Simulation summary

DFT (PBEsol) run on YInAl2O6 (R32, No. 155) finished: calculated band gap E_g = 2.3 eV
vdW-DF-C09 run on IrCo2Ni (Pmm2) finished: calculated band gap E_g = 0.0 eV
HSE06@PBE run on Zr2GeSiO8 (P3), +1.5% uniaxial strain along [11-20] finished: calculated band gap E_g = 6.3 eV
SCAN run on delafossite CuGaO2 finished: calculated band gap E_g = 1.2 eV [measured: band gap = 2.55 eV (powder, optical absorption)]
hybrid DFT (HSE06) run on BAlAs2 (P3m1, No. 156) (remark: doubtful: the step to a band edge, which was taken from another method's bands, may not hold here) finished: calculated band gap E_g = 1.0 eV
hybrid DFT (HSE06) run on wurtzite SiGe (P63mc), -1.5% uniaxial strain along [11-20] finished: calculated band gap E_g = 0.9 eV [measured: Si0.5Ge0.5 (alloy, amorphous): optical gap = 1.43 eV (film, hydrogenated a-Si,Ge:H, about 50 at.% Ge, magnetron sputtered, Tauc plot)]
DFT (PBE) run on BaAg2ZrTe4 (Cmm2, No. 35), +1% uniaxial deformation along [010] finished: calculated band gap E_g = 1.3 eV
DFT (r2SCAN) run on Ca3HgCu2O6 (P2/m, No. 10) finished: calculated band gap E_g = 0.0 eV
TPSS run on AlTa (P3m1, No. 156), same cell size and shape as AlW finished: calculated band gap E_g = 0.0 eV [measured: unstrained AlTa (phase not stated): band gap = 0 eV (metallic, no gap)]
PBE0 run on HgZnSe2 (P3m1, No. 156), same cell size and shape as HgZnS2 finished: calculated band gap E_g = 1.4 eV
HSE06@PBE run on K4AgAuBi2 (C2/m), -1% biaxial strain in the (100) plane finished: calculated band gap E_g = 1.5 eV
DFT (PBEsol) run on HfZrPd2Al2 (P-62m), on the lattice of HfZrNi2Al2 finished: calculated band gap E_g = 0.0 eV
GW (G0W0@PBE) run on In2PAs (P3m1, No. 156) finished: calculated band gap E_g = 0.6 eV
hybrid DFT (HSE06) run on T2-MgAl2C2 (P-3m1), -2.4% biaxial strain in the (11-20) plane finished: calculated band gap E_g = 2.4 eV
DFT (PBEsol) run on TaNb2WO8 (P-1, No. 2), -1% uniaxial deformation along [010] finished: calculated band gap E_g = 0.0 eV
hybrid DFT (HSE06) run on BaSrZr2O6 (Amm2, No. 38), -1.2% uniaxial deformation along [001] finished: calculated band gap E_g = 4.8 eV
DFT (PBEsol) run on Li2TaNbO6 (R3, No. 146) finished: calculated band gap E_g = 3.6 eV
DFT (PBEsol) run on NaScRu2O6 (I-42m, No. 121) finished: calculated band gap E_g = 0.0 eV
LAK run on AgNaCl2 (R-3m, No. 166) finished: calculated band gap E_g = 3.4 eV
HSEsol run on C, free-standing 2D crystal finished: calculated band gap E_g = 0.0 eV
vdW-DF run on HgZn3S2Se2 (Cm, No. 8), +1.5% uniaxial deformation along [100] finished: calculated band gap E_g = 0.7 eV
DFT (PBEsol) run on chalcopyrite CuInSe2, biaxial ε_∥ = +2.4%, (100) plane finished: calculated band gap E_g = 0.0 eV [measured: unstrained CuInSe2 (tetragonal, I-42d): band gap = 1.01 eV (direct)]
DFT (PBEsol) run on ScTaO4 (P-4m2, No. 115) finished: calculated band gap E_g = 2.5 eV
DFT (PBEsol) run on NiAs2 (C2/c, No. 15), +2% uniaxial deformation along [001] (remark: doubtful: the gap is so narrow that the bands may be crossed or inverted) finished: calculated band gap E_g = 0.1 eV [measured: unstrained NiAs2 (β, rammelsbergite, marcasite type, Pnnm): band gap = 0.05 eV (ceramic, thermal gap, approximate, from data at 400-500 K, resistivity vs temperature)]